When NaY<sub>2</sub>AgSe<sub>4</sub> [No. 10] is calculated with TASK, the hole effective mass (harmonic mean over directions) is 0.605 mₑ.
When chalcopyrite BeGeN<sub>2</sub> (+1.6% (100) biaxial strain) is calculated with HSE06, the calculated VBM–CBM gap is 4.2 eV. When unstrained BeGeN2 (Pmc21) is measured, the band gap is 4.9 eV (powder, diffuse reflectance).
When GaAl<sub>3</sub>As<sub>2</sub>BiSb [No. 8] is calculated with PET-OMAD-S (machine-learned potential), the G<sub>Hill</sub> is 27.42 GPa, the Young's modulus (Voigt–Reuss–Hill average) is 70.40 GPa, the max. Γ phonon freq. (computed cell) is 341.0 cm^-1, the ΔH<sub>mix</sub> relative to GaAl<sub>3</sub>As<sub>2</sub>Sb<sub>2</sub> (Cm) and GaAl<sub>3</sub>As<sub>2</sub>Bi<sub>2</sub> (Cm) is 2.629 meV atom⁻¹, the Voigt-Reuss-Hill Poisson ratio ν<sub>VRH</sub> is 0.284 and the longitudinal wave speed c<sub>L</sub> in a polycrystal is 4.277 km s⁻¹.
When RbMgSbI<sub>6</sub> [No. 149] is calculated with r2SCAN, the cell volume per atom is 46 Å^3/atom.